Computed values

SrMgZnGa2 [I-4m2], +1.5% biaxial strain in the (110) plane by vdW-DF-cx → V/N 22 A^3/atom
Sc3NiCu2 [#65] by r2SCAN → V/N 16 A^3/atom
NaLa2TaS5O [#1] by r2SCAN → V/N 22 A^3/atom
Sn2SiGe5 [Cm] by r2SCAN → V/N 25 A^3/atom
Ta3NbSe8 [R3m] by HSE06+D3(BJ) → V/N 20 A^3/atom
VIrCo [P63/mmc], +1.5% biaxial strain in the (0001) plane by MACE-MPA-0 (machine-learned potential) → V/N 13 A^3/atom
Au [Fm-3m], +1.5% uniaxial strain along [111] by MS0 → V/N 17 A^3/atom [expt.: unstrained Au (Fm-3m): volume 16.96 Å³/atom (diffraction)]
YSc2Ga3N6 [P-3m1] by PET-OMat-S (machine-learned potential) → V/N 11 A^3/atom
ZrTa3Zn2 [#42] by r2SCAN → V/N 17 A^3/atom
ordered CdS0.25Se0.5Te0.25 [#121] by r2SCAN → V/N 29 A^3/atom
Mg2HgGe [#225] by PBEsol → V/N 20 A^3/atom
Ti3Mo2Zn [Cmmm] by MACE-MPA-0 (machine-learned potential) → V/N 16 A^3/atom
LaGaSe2 [#31] by HSE06 → V/N 25 A^3/atom
Zr2CoNi [#11] by r²SCAN+rVV10 → V/N 16 A^3/atom
LiZnAs [#36] by HSE06 → V/N 17 A^3/atom
NbRhGe [F-43m] by vdW-DF-cx → V/N 18 A^3/atom
Nb2InC [#160] by BEEF-vdW → V/N 16 A^3/atom
ε-Fe, +0.75% biaxial strain parallel to (11-20) by r2SCAN → V/N 10 A^3/atom [expt.: unstrained Fe (Im-3m): volume 11.84 Å³/atom (diffraction)]
SnGeTe4 [P-42c] by PBEsol → V/N 34 A^3/atom
SbTeCl [#12] by r²SCAN+D3(BJ) → V/N 31 A^3/atom
Sr2Ni2GaGe [#99] by PBEsol → V/N 22 A^3/atom
MgZn2HgTe4 [Pm] by r2SCAN → V/N 31 A^3/atom
Hg2Sn2As3Sb [C2] by PBEsol → V/N 30 A^3/atom
Ca2PtGaO6 [#148] by MACE-MPA-0 (machine-learned potential) → V/N 12 A^3/atom
beta-InCl by HSE06 → V/N 31 A^3/atom [expt.: InCl (P213): volume 29.56 Å³/atom (diffraction)]
IrRh2Ga3 [#123] by HSE06 → V/N 14 A^3/atom
LaRu2SiAs [#107], -0.5% biaxial strain parallel to (001) by MS-B86bl → V/N 18 A^3/atom
Al7NP3As3 [#160] by PBEsol → V/N 20 A^3/atom
Pt2Zn2Si [P-3m1] by SevenNet-0 (machine-learned potential) → V/N 16 A^3/atom
MgPd5Al4 [#123] by r2SCAN → V/N 15 A^3/atom
TaRhNi [#194] by PBEsol → V/N 14 A^3/atom
TaSiP2 [#38] by BEEF-vdW → V/N 16 A^3/atom